Computed values

Crystal, Space group, System, Theory, Remark, Result, experimental value
tetragonal titanium vanadium carbide TiVC(110) slab, I-42d, 7.3 Å film, DFT-r2SCAN, "doubtful: the cells may be in different spin or electronic states, so their differences needn't come from the stated change", density of states within about 0.2 eV of the Fermi level 0.649 states/eV per atom, -
orthorhombic ruthenium cobalt aluminum silicide RuCo4AlSi4, Amm2, -, PET-OMat-S (machine-learned potential), -, bulk modulus 200 GPa, -
Ba2LaRh, P4/nmm, "(100) surface, 6.1 Å film", r2SCAN+rVV10, -, work function 2.51 eV, -
triclinic niobium rhenium sulfide NbReS4, P-1, "atomically thin sheet, 1 layer", r2SCAN+D3(BJ), -, ionization potential 6.07 eV, -
Li2TaO3, C2/m, "neutral Ta vacancy, 36-atom cell", TM, -, computed widest gap near the Fermi level 3.698 eV; computed gap between filled and empty levels 0.000 eV, -
orthorhombic Ag3 As1 S4, Pmn21, "vanadium-on-Ag substitution (site 2 of 2), 1 in 12", MACE-MPA-0 (machine-learned potential), -, substitution energy -1.76 eV, -
triclinic As2 Ga6 N1 P3, P1, "neutral As monovacancy (site 1 of 2), 24-atom cell, from the pure elements", N12, doubtful: it includes the strain energy of another functional's geometry, defect formation energy 2.19 eV, -
orthorhombic Se, C2221, -, rev-vdW-DF2, -, volume 28.3 Å³ per atom, Se (P21/c): volume = 30.13 Å³/atom (diffraction)
tetragonal ordered Y2Ge0.5Sn0.5Se, I-4m2, "neutral Se on the Ge site, 32-atom cell", DFT-r2SCAN, -, density of states within about 0.4 eV of the Fermi level 0.191 states/eV per atom, -
trigonal iridium nickel antimonide IrNi2Sb6(10-10) slab, P-31m, 11.5 Å film, DFT-HSE06, -, density of states within about 0.2 eV of the Fermi level 0.415 states/eV per atom, -
YAuOSe, Cmme, "H substituting for O, 1 in 8", DFT-PBEsol, -, substitution energy 4.70 eV, -
tetragonal intermetallic RuPt5Pd4(110) slab, P4/mmm, 7.7 Å film, DFT-r2SCAN, -, work function 5.32 eV, -
YZrGe, -, "(100) film, about 8 Å thick (on the ordered crystal's own axes), with La for the outermost Y", DFT-r2SCAN, -, work function 3.08 eV, -
rhombohedral intermetallic Fe2CoNi(11-20) slab, R3m, 7.4 Å film, DFT (LDA), doubtful: it includes the strain energy of another functional's geometry, surface energy 3.30 J/m², -
trigonal yttrium gallium nitride YGaN2(11-20) slab, P3m1, 3.5 Å film, DFT-r2SCAN, -, computed band gap 2.00 eV, -
Hf3TiVN5, R3m, "neutral V-on-Ti antisite, 40-atom cell", PBEsol+DMFT, -, largest lasting moment of a d shell in the paramagnet 1.868 μB; largest instantaneous moment of a d shell 2.376 μB, -
orthorhombic Ag2 O7 Te2, Imma, "Nb-on-Te substitution (site 2 of 2), 1 in 8", DFT (LDA), doubtful: it includes the strain energy of another functional's geometry, substitution energy -5.77 eV, -
VAu3, P4/nmm, "(001) surface, 13.3 Å film", PET-OMAD-S (machine-learned potential), -, surface energy 1.36 J/m², -
tetragonal copper arsenide Cu4As, I4/m, -, DFT-r2SCAN, -, density of states within about 0.2 eV of the Fermi level 0.285 states/eV per atom, -
orthorhombic Hf1 O8 Si1 Sn2, Immm, -, HSE03, -, computed band gap 3.76 eV, -
monoclinic As1 Au1 Te4(010) slab, C2/m, 6.3 Å film, HSE12s, doubtful: this k-mesh is coarse for a metal, ionization potential 5.19 eV, -
monoclinic Pb1 S1 Se1 Sn1(010) slab, P21/m, 8.4 Å film, TPSS, -, electron affinity 3.40 eV, -
Ta3AlC2 MAX phase, -, "Hf-on-Ta substitution (3-fold site), 4.17% Hf", DFT-r2SCAN, -, density of states within about 0.4 eV of the Fermi level 0.223 states/eV per atom, -
tetragonal ordered In0.25Ga0.5Al0.25As, I-4, "neutral In interstitial, 40-atom cell, from the pure elements", AM05, doubtful: it includes the strain energy of another functional's geometry, defect formation energy 3.60 eV, -